Simulation summary

Within PET-OMat-S (machine-learned potential), monoclinic InZn2Rh8Sc4Ge in C2/m is found to have a volume of 15.6 Å³/atom.

tetragonal Zr2Sb in I4/mmm was studied in GGA-PBEsol, where its volume equals 21.9 Å³/atom.

HfZrTa2W4C8 in P-1 was studied in r²SCAN, where its volume equals 11.1 Å³/atom.

orthorhombic Sn3In5Au2Cu2 in Fmm2 was studied in HSE12s, where its volume equals 23.0 Å³/atom.

Within PET-OMat-S (machine-learned potential), tetragonal Zn4SSeTe2 in P-4m2 is found to have a volume of 25.6 Å³/atom.

monoclinic Rh4Ru in C2/m was studied in GGA-PBEsol, where its volume equals 13.5 Å³/atom.

Within r²SCAN, monoclinic Zn3AuCaSr in Cm is found to have a volume of 22.2 Å³/atom.

vacancy-ordered double perovskite Cs2TeCl6 in Fm-3m was studied in GGA-PBEsol, where its volume equals 31.0 Å³/atom. As measured, it has a volume of 31.65 Å³/atom (diffraction).

PbRu2O6 in P-31m was studied in MACE-MPA-0 (machine-learned potential), where its volume equals 14.3 Å³/atom.

Within r²SCAN+rVV10, hexagonal NiZr2AsP in P63/mmc is found to have a volume of 16.6 Å³/atom.

cubic CoRuMnV in F-43m was studied in r²SCAN+rVV10, where its volume equals 12.6 Å³/atom.

Within GGA-PBEsol, orthorhombic B2Al3N5 in Imm2 is found to have a volume of 8.5 Å³/atom.

orthorhombic PtCo4Fe4 in Imm2 was studied in EAM (force field), where its volume equals 11.5 Å³/atom.

monoclinic MoWNb4 in P2/m was studied in MACE-MPA-0 (machine-learned potential), where its volume equals 17.3 Å³/atom.

Within PET-OMat-S (machine-learned potential), Ba2HgAsBi in Cmc21 is found to have a volume of 37.0 Å³/atom.

Sr2YSbO6 in P21/c was studied in MACE-MPA-0 (machine-learned potential), where its volume equals 14.5 Å³/atom.